First-principles data

| compound | symmetry | system | lab value | functional | remark | net magnetic moment [μB/atom] |
|---|---|---|---|---|---|---|
| rhombohedral GdAlH6 | R-3m | - | - | PBEsol+D3 | - | 0.9 |
| monoclinic CaCoS2O8 | C2/m | -1% uniaxial strain along [100] | - | r2SCAN | - | 0.2 |
| monoclinic MnPd4Pt | C2/m | +3% biaxial strain in the (001) plane | - | PBEsol | - | 0.0 |
| tetragonal UAsTe | I4/mmm | - | saturation moment per atom 0.43 μB (magnetization) | HSE06 | - | 0.7 |
| tetragonal WCoPt2 | P4/mmm | - | - | PBEsol | not the ground state | 0.2 |
| tetragonal Mn4Fe2PbSn | P-4m2 | - | - | OFR2 | not the ground state; doubtful: the cells may be in different spin or electronic states, so their differences needn't come from the stated change | 2.0 |
| orthorhombic CoAgCu6 | Pmm2 | - | - | r2SCAN | - | 0.0 |
| Ru2NiSn3 | Cmmm | on the lattice of Fe2NiSn3 | - | r2SCAN | - | 0.2 |
| rhombohedral RbIn2TiCl6 | R3 | - | - | HSE06 | - | 0.1 |
| orthorhombic Zr3VO | Cmcm | spins alternating (001) planes | - | r2SCAN | - | 0.0 |
| trigonal Co4Pd3Ni3 | P3m1 | -1% uniaxial strain along [11-20] | - | HISS | - | 1.1 |
| orthorhombic CoPt | Pnma | - | CoPt (CuAu type, P4/mmm): saturation moment per atom 1 μB (0 K, ordered state) | MS-B86bl | - | 1.2 |
| Cu2Cr3TaS8 | R-3m | spins up-up-down | - | HSE06 | - | 0.2 |
| cubic NbCo2Ir | Fm-3m | - | - | PBEsol | - | 0.5 |
| Cu2MnSiSe4 | I-42m | - | - | PBEsol | - | 0.6 |
| NpB2Si | R-3m | - | - | PBEsol | - | 0.9 |
| orthorhombic CrSn | P212121 | - | - | r2SCAN | - | 0.0 |
| hexagonal Mn3ZnGe2 | P6/mmm | on the lattice of Mn3SnGe2 | - | r2SCAN | - | 1.4 |
| tetragonal Ta4RuCo4Ni | P4/mmm | - | - | r2SCAN | doubtful | 0.5 |
| Mg5FeS6 | C2/m | - | - | LDA | - | 0.3 |
| tetragonal Fe4RhPd2Ni | P4/mmm | - | - | OFR2 | - | 1.7 |
| orthorhombic iron vanadate (FeVO4) | Cmmm | - | - | BLYP | doubtful | 0.3 |
| tetragonal TaFeNi2 | P4/mmm | - | - | HSE06 | doubtful: the cell isn't fully relaxed | 0.2 |
| tetragonal MnRu5Si4 | P4/mmm | - | - | PBEsol | not the ground state | 0.4 |
| orthorhombic MnNi5Zn6 | Immm | - | - | PBEsol | - | 0.3 |
| hexagonal IrCo5 | P-62m | +3.6% shear strain between [1-100] and [0001] | - | optB88-vdW+SOC | - | 1.2 |
| monoclinic LaV2O6 | C2/m | on the lattice of ScV2O6 | - | PBEsol | - | 0.1 |
| TiTe3 | P4/mmm | -2% biaxial strain in the (110) plane | - | r2SCAN | - | 0.5 |
| tetragonal UPd2Si2 | I4/mmm | +3.6% biaxial strain in the (001) plane, other dimensions held | - | LDA+SOC | - | 0.0 |
| Co3Cu2In | C2/m | - | - | SOGGA11 | - | 0.7 |
| tetragonal MnIrPt6 | I4/mmm | -1.2% biaxial strain in the (001) plane | - | r2SCAN | - | 0.0 |
| tetragonal CaMoMnP2 | I-4m2 | on the lattice of CaCrMnP2 | - | r2SCAN | doubtful: it relaxed to a cell whose proportions differ from the given one's by over 8% | 0.6 |